DFT results

r²SCAN predicts that ordered GaP0.5As0.5 (Cm) ((010) plane strained biaxially by +3%, remaining dimensions unchanged) has an elastic strain energy of 22.34 meV per atom and an average in-plane stress (tensile positive) of 5.200 GPa.
LAK predicts that IrCoTi8 (P2_1/m) has a near-Fermi-level density of states (DOS, window half-width ≈ 0.4 eV) of 1.116 states/eV per atom.
BEEF-vdW predicts that MnRbSb (P4/nmm) (using the RbMnAs cell parameters) (remark: doubtful: this method may have relaxed the cell to another structure than the given one) has a near-Fermi-level density of states (DOS, window half-width ≈ 0.2 eV) of 0.416 states/eV per atom and a largest single-site spin moment (m_max) of 3.719 Bohr magnetons. Experiment gives unstrained MnRbSb (P4/nmm) an ordered moment of 4.22 μB (powder, for Mn, 9.9 K, neutron diffraction).
HSE06 predicts that B5PAs2Sb2 (I-4m2) (remark: doubtful: it includes the strain energy of another functional's geometry) has a formation energy from the elements of 0.07 eV/atom.